How well do first-principles methods describe GdPt3Si (P4mm)?

Band gap
- calculated, r²SCAN+rVV10: 0.00 eV
- calculated, DFT-PBE: 0.00 eV
- calculated, DFT-r2SCAN: 0.00 eV
- experiment: 0 eV (metallic, no gap)